Calculated properties

Within GGA-PBE, Ga2GeO8Zn3 in Cm is found to have a theoretical band gap of 0.9 eV.
A (111) film of K (about 12 Å thick, with In for the outermost K) was studied in LDA, where its theoretical band gap equals 0.0 eV.
Within HSEsol, GeO8SiSn2 in C2 is found to have a theoretical band gap of 4.4 eV.
Within r²SCAN, Ca2In in Pnma is found to have a theoretical band gap of 0.0 eV.
Within GGA-PBE, GdP2Pd2(100) surface in I4/mmm (6.2 Å film) is found to have a theoretical band gap of 0.0 eV.
CaF4Mg in P4/mmm was studied in PW91, where its theoretical band gap equals 6.2 eV.
As2CdO6(11-20) surface in P-31m (9.8 Å film) was studied in HSE06@PBE, where its theoretical band gap equals 3.1 eV.
Within GGA-PBE, rutile GeO2(100) surface in P4_2/mnm (11.1 Å film) is found to have a theoretical band gap of 1.9 eV. Experiment gives bulk GeO2 (rutile, P42/mnm) a band gap of 4.68 eV (10 K, optical absorption).
GeO4Si(100) surface in Pmn2_1 (4.1 Å film) was studied in LDA, where its theoretical band gap equals 0.5 eV.
The (100) surface of Cs2S3 in Cmc21 (7.6 Å film) was studied in PBE0@PBE, where its theoretical band gap equals 3.6 eV.
Within GGA-PBEsol, the (311) surface of AuGe2 in Fm-3m (9.3 Å film) is found to have a theoretical band gap of 0.0 eV.
Within HSE06@PBE, AlGaIn6P8 in Pm is found to have a theoretical band gap of 1.5 eV.